Calculated properties

EuZn2Sn2 (space group P4/nmm), (100) surface, 4.5 Å film by r2SCAN → theoretical band gap Eg 0.00 eV
Ti₃Sn (space group #221), Mn atom occupying a Ti lattice site, 1-in-24 replacement by BEEF-vdW → density of states within about 0.4 eV of the Fermi energy 1.513 states/eV per atom, DOS spin polarization near EF 0.33 %, largest local magnetic moment (spin contribution) 3.225 Bohr magnetons
VWSn (space group #139), Ta atom occupying a vanadium lattice site, 1-in-10 replacement by HSE06 → substitution energy 0.36 eV
cesium nonachlorodibismuthate (10-11) surface (space group #150), t_film = 10.8 Å by HSE06 → theoretical band gap Eg 3.98 eV [experimental value: Cs3Bi2Cl9 (Pnma): optical gap 3.28 eV (the energy of the exciton peak, at room temperature, by spectroscopic ellipsometry, on a single crystal)]
Y₈C₃N (space group #166), neutral N on the C site, supercell of 24 atoms by LDA → density of states within about 0.4 eV of the Fermi energy 0.825 states/eV per atom
HfTa₃Si₂ (space group #42), neutral Hf vacancy defect, 36-atom supercell, referenced to the pure elements by MS0 (remark: doubtful: it includes the strain energy of another functional's geometry) → formation enthalpy 3.65 eV
Ca3RhCu (space group Pmmn), (001) surface, 6.5 Å film by rVV10 → theoretical band gap Eg 0.00 eV
MoRh₃Zn₂ (101) surface (space group #123), t_film = 8.2 Å by LDA → density of states within about 0.2 eV of the Fermi energy 0.793 states/eV per atom
ordered CsK₀.₅Rb₀.₅Te₂Se (space group #8) by LDA (remark: doubtful: it includes the strain energy of another functional's geometry) → heat of formation -0.74 eV atom⁻¹
SrWGaO₅ (space group #15), Ta atom occupying a W lattice site, 1-in-4 replacement by r2SCAN+D3(BJ) (remark: doubtful: it includes the strain energy of another functional's geometry) → substitution energy -3.49 eV
NaBa4CuC2O10 (space group I-42m), neutral O interstitial, 36-atom cell, from the pure elements by PBEsol+D3(BJ) (remark: doubtful: it includes the strain energy of another functional's geometry) → formation enthalpy 0.70 eV
W₂TiMoS₈ (space group #156), neutral H interstitial defect, supercell of 48 atoms by r2SCAN+D3(BJ)+SOC → density of states within about 0.4 eV of the Fermi energy 0.141 states/eV per atom